{"formula": "YScN2", "sg": "C2/m, #12", "xc": "DFT (PBEsol)", "mean atomic volume [Å³ per atom]": 12.8}
{"formula": "hexagonal diamond (carbon)", "xc": "DFT (PBEsol)", "calculated bandgap energy [eV]": 3.05, "measured": "C (phase not stated): band gap = 5.47 eV (300 K)"}
{"formula": "Ge3Si13", "sg": "Cm", "case": "neutral H interstitial, 32-atom cell, Si-rich", "xc": "DFT-LDA", "remark": "doubtful: it includes the strain energy of another functional's geometry", "formation enthalpy [eV]": 1.11}
{"formula": "dinickel boride", "sg": "I4/mcm, #140", "xc": "DFT-LDA", "density of states within about 0.4 eV of the Fermi energy [states/eV per atom]": 0.623}
{"formula": "Au5Sn", "sg": "R32, #155", "case": "neutral vacancy on the Au sublattice (next to 9 Au and 3 Sn), supercell of 24 atoms", "xc": "r2SCAN meta-GGA", "mean outward relaxation of the nearest neighbours around the defect [Å]": -0.067, "maximum host-atom displacement [Å]": 0.159}
{"formula": "half-Heusler lithium zinc nitride (110)", "case": "slab thickness = 10.3 Å", "xc": "DFT (PBE)", "E_vac − E_CBM [eV]": 3.04}
{"formula": "H4NBr (110)", "sg": "P-43m, #215", "case": "slab thickness = 14.0 Å", "xc": "r2SCAN meta-GGA", "E_vac − E_CBM [eV]": 1.44}
{"formula": "TaNb2N3", "sg": "P-6m2", "case": "neutral Nb vacancy, 24-atom cell", "xc": "DFT (PBEsol)", "mean outward relaxation of the nearest neighbours around the defect [Å]": 0.086, "maximum host-atom displacement [Å]": 0.116}
{"formula": "Pb2Sn2Se3S", "sg": "I4/mmm, #139", "xc": "DFT-LDA", "remark": "doubtful: the cell and its end members may not have kept one structure", "energy of mixing ΔE_mix (reference states: PbSnS2 and PbSnSe2, both in space group Pmm2) [meV atom⁻¹]": 4.584}
{"formula": "Ta2Mo (001)", "sg": "Fmmm, #69", "case": "slab thickness = 20.4 Å", "xc": "SCAN", "workfunction [eV]": 4.75}
{"formula": "gallium telluride", "case": "Si-for-Ga substitution (site 2 of 3) in a sheet, 16.7% Si doping", "xc": "DFT-LDA", "remark": "doubtful", "calculated largest Eg near the Fermi energy [eV]": 0.587}
{"formula": "B1 silver chloride (001)", "case": "slab thickness = 14.0 Å", "xc": "DFT-LDA", "E_vac − E_CBM [eV]": 5.23, "measured": "AgCl (Fm-3m): electron affinity = 3 eV"}
{"formula": "4H-silicon carbide (10-10)", "sg": "P63mc, #186", "case": "10.7 Å layer with hydrogen surface passivation", "xc": "r2SCAN meta-GGA", "IP [eV]": 5.17}
{"formula": "anatase-type ZrO2", "sg": "I41/amd", "case": "(100) surface, 8.1 Å film", "xc": "AM05", "IP [eV]": 6.61}
{"formula": "NbW2MoSe8", "sg": "Pmm2, #25", "case": "neutral vacancy on the W sublattice (site 2 of 2), 24-atom simulation cell, with respect to the elemental phases", "xc": "DFT (PBE)", "remark": "doubtful: it includes the strain energy of another functional's geometry", "formation enthalpy [eV]": 4.47}
{"formula": "Ge5SiN8", "sg": "Pm, #6", "case": "Ga-for-Ge substitution (site 1 of 5), substitution level 1/10", "xc": "DFT-LDA", "remark": "doubtful: it includes the strain energy of another functional's geometry", "substitution energy [eV]": 0.58}
{"formula": "InGaAlAs3", "sg": "P3m1, #156", "xc": "DFT-LDA", "remark": "doubtful: the gap is so narrow that the bands may be inverted", "directional harmonic mean hole mass ⟨1/mh*⟩⁻¹ [m0]": 0.062}
{"formula": "LaB12Pb", "sg": "P4/mmm, #123", "case": "neutral vacancy on the B sublattice (site 1 of 3), supercell of 28 atoms", "xc": "DFT (PBEsol)", "density of states within about 0.4 eV of the Fermi energy [states/eV per atom]": 0.155}
{"formula": "KLaZrTiO6", "sg": "I-4, #82", "xc": "r2SCAN meta-GGA", "mean atomic volume [Å³ per atom]": 12.9}
{"formula": "Ge2CO2", "sg": "I-4m2", "case": "sheet, 3 layers", "xc": "r2SCAN+D3(BJ)", "electron band mass [m0]": 0.31}
{"formula": "Cd2PI (11-20)", "sg": "P3m1, #156", "case": "slab thickness = 8.7 Å", "xc": "PBE0@PBE", "E_vac − E_CBM [eV]": 3.29}
{"formula": "In2AlGaAs3Sb", "sg": "Pm, #6", "case": "neutral antisite In on the Sb sublattice, supercell of 32 atoms", "xc": "HSE06 hybrid DFT", "remark": "doubtful: the step to a band edge, which was taken from another method's bands, may not hold here", "calculated largest Eg near the Fermi energy [eV]": 0.278, "calculated HOMO-LUMO gap [eV]": 0.278}
{"formula": "Ga4Al2As5Sb", "sg": "Pm, #6", "case": "Ge-for-Sb substitution, substitution level 1/4", "xc": "PBEsol+D3(BJ)", "remark": "doubtful: it includes the strain energy of another functional's geometry", "substitution energy [eV]": 0.56}
{"formula": "TiSb2", "case": "(101) film, about 11 Å thick, with Sn for the outermost Sb", "xc": "r2SCAN meta-GGA", "density of states within about 0.2 eV of the Fermi energy [states/eV per atom]": 0.565}
{"formula": "Ti4NbRu5", "sg": "P4/m, #83", "case": "Hf-for-Ti substitution, substitution level 1/12", "xc": "DFT (PBEsol)", "substitution energy [eV]": 0.22}
{"formula": "VNiSi", "sg": "F-43m", "case": "neutral Ni interstitial, 24-atom cell, from the pure elements", "xc": "DFT (PBEsol)", "formation enthalpy [eV]": -0.26}
{"formula": "Hf4ZrS10", "sg": "C2/m", "case": "sheet, 2 layers", "xc": "PBE+D3(BJ)", "cleaving energy [J/m^2]": 0.42}
{"formula": "HfTiCo2Sb2 (11-20)", "sg": "R3m, #160", "case": "slab thickness = 6.3 Å", "xc": "HSE06 hybrid DFT", "calculated smallest direct gap [eV]": 0.522}
{"formula": "zinc-blende aluminum phosphide (110)", "case": "slab thickness = 3.8 Å", "xc": "PBE+D3", "remark": "doubtful: it includes the strain energy of another functional's geometry", "surface energy γ [J/m^2]": 0.97}
{"formula": "LiNbO3-type lithium tantalate", "case": "W-for-Ta substitution, substitution level 1/8", "xc": "r2SCAN meta-GGA", "calculated largest Eg near the Fermi energy [eV]": 3.323, "calculated HOMO-LUMO gap [eV]": 0.000, "measured": "undoped LiTaO3 (R3c): band gap = 4.71 eV (UV absorption edge)"}
{"formula": "cubic cadmium telluride", "case": "Mn-for-Cd substitution, substitution level 1/16", "xc": "DFT (PBEsol)", "calculated largest Eg near the Fermi energy [eV]": 0.576, "calculated HOMO-LUMO gap [eV]": 0.576, "measured": "undoped CdTe (F-43m): band gap = 1.45 eV (298 K)"}
{"formula": "IrAl3 (010)", "sg": "C2/m, #12", "case": "slab thickness = 4.4 Å", "xc": "DFT-LDA", "calculated bandgap energy [eV]": 0.00}